First-principles data

We ran GGA-PBE on hexagonal CrNb3S6 [P6_322] and found that its density of states within about 0.4 eV of the Fermi level is 0.218 states/eV per atom, its spin polarisation near the Fermi level is 71.66 % and its largest spin moment on one atom is 3.102 μB. We ran HSE06 hybrid DFT on the (110) surface plane of cubic sodium bismuthide (Na3Bi) [Fm-3m] (16.1 Å film) and found that its ionization potential is 3.39 eV. When PNbO4 [Pna21] is calculated with SevenNet-0 (machine-learned potential), the volume is 13.7 Å³/atom. When the MoPt2-type Pt2V(010) surface (5.7 Å film) is calculated with GGA-PBE (remark: doubtful: it includes the strain energy of another functional's geometry), the surface energy is 2.87 J/m2. We ran GGA-PBE on monoclinic ordered Hf0.5Zr0.5O2 [P2_1/m] (remark: doubtful: it includes the strain energy of another functional's geometry) and found that its formation energy is -3.48 eV/atom. When the L10 FeNi(101) surface [P4/mmm] (4.1 Å film) is calculated with r2SCAN meta-GGA, the magnetic moment is 1.91 μB/atom. We ran GGA-PBEsol on zinc-blende AlAs [F-43m] and found that its volume is 22.9 Å³/atom. Experimentally, AlAs (F-43m) has a volume of 22.67 Å³/atom (diffraction). When monoclinic GePtRuSi [P2_1] is calculated with r2SCAN meta-GGA, the shortest distance between two atoms is 2.521 Å.